DFT results

| formula | space group | case | functional | volume [Å³/atom] | observed |
|---|---|---|---|---|---|
| AlCo$_{3}$Sc$_{2}$ | R$\bar{3}$m, no. 166 | - | DFT (r2SCAN) | 14 | - |
| chalcopyrite cadmium germanium phosphide | I$\bar{4}$2d, no. 122 | - | DFT (LDA) | 22 | volume 22.15 Å³/atom (diffraction) |
| AlLaS$_{2}$ | Pm, no. 6 | - | DFT (r2SCAN) | 22 | - |
| PSc$_{4}$Se$_{3}$ | Pm$\bar{3}$m, no. 221 | -2% biaxial strain parallel to (111) | TM | 19 | - |
| Sc6IrRu3Tl2 | I4mm | - | PET-OMat-S (machine-learned potential) | 19 | - |
| CaGeSr | F$\bar{4}$3m, no. 216 | - | DFT (r2SCAN) | 34 | CaGeSr (Pnma): volume 30.77 Å³/atom (diffraction) |
| CrNZr | P4/nmm, no. 129 | - | HISS | 12 | - |
| CsGaTe2 | P-1 | - | vdW-DF3-opt2 | 40 | CsGaTe2 (C2/c): volume 38.40 Å³/atom (diffraction) |
| Ga$_{3}$In$_{3}$P$_{4}$Sb$_{2}$ | Cm, no. 8 | - | DFT (PBEsol) | 25 | - |
| Cu2SnS3 | Cc | at 6 GPa | DFT (LDA) | 18 | Cu2SnS3 (Cc) at ambient pressure: volume 20.06 Å³/atom (293 K, diffraction) |
| MgCd2SSe2 | P3m1 | - | DFT (r2SCAN) | 21 | - |
| S$_{6}$SeSn$_{4}$Te | P1, no. 1 | - | rVV10 | 26 | - |
| CoIr$_{3}$Nb$_{2}$ | R$\bar{3}$m, no. 166 | - | DFT (PBEsol) | 15 | - |
| aluminum monoselenide (AlSe) | R3m, no. 160 | - | r²SCAN+D3(BJ) | 25 | - |
| AgBa$_{2}$Mg$_{3}$ | R$\bar{3}$m, no. 166 | - | DFT (r2SCAN) | 32 | - |
| Be$_{3}$Cd$_{3}$Se$_{4}$Te$_{2}$ | P3m1, no. 156 | - | r²SCANh | 25 | - |
| Al$_{4}$As$_{3}$P | Pm, no. 6 | - | PBEsol+D3 | 22 | - |
| K2AgSb | Cmcm | - | DFT (PBEsol) | 33 | K2AgSb (C2221): volume 33.97 Å³/atom (diffraction) |
| TaZr | P4/nmm, no. 129 | - | SOGGA | 20 | - |
| BaGeSb | P$\bar{6}$m2, no. 187 | - | HSE03 | 33 | - |
| CHf$_{3}$N$_{3}$Ti | Pmmm, no. 47 | - | DFT (PBEsol) | 11 | - |
| K2NiF4-type Rb2ZnF4 | I4/mmm | - | AM05 | 17 | - |
| ClHfS$_{2}$Tl | P2$_{1}$/m, no. 11 | uniaxial strain ∥ [010]: -1.5% | DFT (r2SCAN) | 26 | - |
| CSiSn | P$\bar{3}$m1, no. 164 | - | r²SCAN+SOC | 17 | - |
| BaS$_{3}$Sn | R$\bar{3}$c, no. 167 | - | hybrid DFT (HSE06) | 25 | - |
| AuSbSn | Pmn2$_{1}$, no. 31 | - | DFT (r2SCAN) | 26 | - |
| CaMo$_{2}$O$_{5}$ | P2$_{1}$/m, no. 11 | +3% biaxial strain parallel to (100) | PET-MAD-S 1.6 (machine-learned potential) | 13 | - |
| O$_{8}$PdSrV$_{2}$ | P$\bar{3}$, no. 147 | - | vdW-DF-cx | 13 | - |
| KLi$_{2}$P | R$\bar{3}$m, no. 166 | - | DFT (r2SCAN) | 22 | - |
| AsIn$_{6}$PS$_{4}$ | C2/m, no. 12 | - | DFT (PBEsol) | 21 | - |
| HgSe$_{4}$SiTl$_{2}$ | I$\bar{4}$2m, no. 121 | +3% biaxial strain parallel to (100) | hybrid DFT (HSE06) | 29 | - |
| delafossite silver indium oxide | R$\bar{3}$m, no. 166 | - | DFT (PBEsol) | 15 | volume 14.63 Å³/atom (diffraction) |